MACE-MPA-0 (machine-learned potential) run on Ca6S5Se in #12, -3% [100] uniaxial strain finished: volume = 23.6 Å³/atom
r2SCAN+rVV10+SOC run on NbSn2 in #139 finished: volume = 20.5 Å³/atom [measured: NbSn2 (Fddd): volume = 22.12 Å³/atom (diffraction)]